First-principles data

* NiPS$_3$ (C2/m), (001) face: r2SCAN+rVV10 semilocal electron affinity χ = E$_{vac}$ − E$_C$ 4.65 eV, semilocal ionisation potential IP = E$_{vac}$ − E$_V$ 6.20 eV [observed: NiPS3 (C2/m): ionisation energy 6.2 eV (UV photoelectron spectroscopy)]
* Al$_8$GaCu$_3$O$_{15}$ (P1): DFT (r2SCAN) E$_{form}$ -2.7 eV/atom
* NbGaPb$_2$O$_6$ (R3): DFT (r2SCAN) density 8.81 g cm⁻³, energy above the lowest-energy combination of other phases 40 meV/atom, energy of cohesion 5.22 eV/atom
* PtSrBa (R$\bar{3}$m): rev-vdW-DF2, with faces that a learned potential relaxed and DFT didn't formation energy of a 5 nm nanoparticle from MLIP-relaxed slabs (no DFT relaxation) -0.513 eV/atom